Computed values

crystal	space group	method	remark	result	expt.
rhombohedral NaYOS	R$\bar{3}$m	PBEsol	-	mean atomic volume 17.7 Å^3/atom	-
hexagonal lanthanum gold antimonide (LaAuSb)	P6$_{3}$mc	MACE-MPA-0 (machine-learned potential)	-	formation energy per atom -0.93 eV/atom	-
rhombohedral sodium gold fluoride (NaAuF$_{6}$)	R$\bar{3}$	vdW-DF-C09	-	m$_{h}$* (harmonic average over directions) 3.759 m_e; isotropic shear modulus μ (Hill approximation) 16.47 GPa; Young's modulus (Voigt–Reuss–Hill average) 42.28 GPa; C$_{11}$ 46.37 GPa; C$_{12}$ 20.53 GPa	-
cubic copper silicide (Cu$_{7}$Si)	Fm$\bar{3}$m	vdW-DF	-	formation energy per atom 0.00 eV/atom	-
cubic intermetallic TiMnCoSn	F$\bar{4}$3m	PBEsol	-	mean atomic volume 13.4 Å^3/atom	-
Ag5Sn	P2/m	MS2	-	density of states N(E) averaged over approximately E$_{F}$ ± 0.4 eV 0.294 states/eV per atom	-
3R-InSe	-	HSE06+D3	without LO-TO splitting	ω$_{max}$(Γ) 230 cm-1	highest zone-centre phonon 227 cm⁻¹ (gamma (layered), Raman)
MgPtO3	R3c	MACE-MPA-0 (machine-learned potential)	-	isotropic shear modulus μ (Hill approximation) 72.57 GPa; Young's modulus (Voigt–Reuss–Hill average) 191.3 GPa; C$_{11}$ 270.7 GPa; C$_{12}$ 133.3 GPa; C$_{13}$ 135.1 GPa; C$_{33}$ 234.7 GPa	-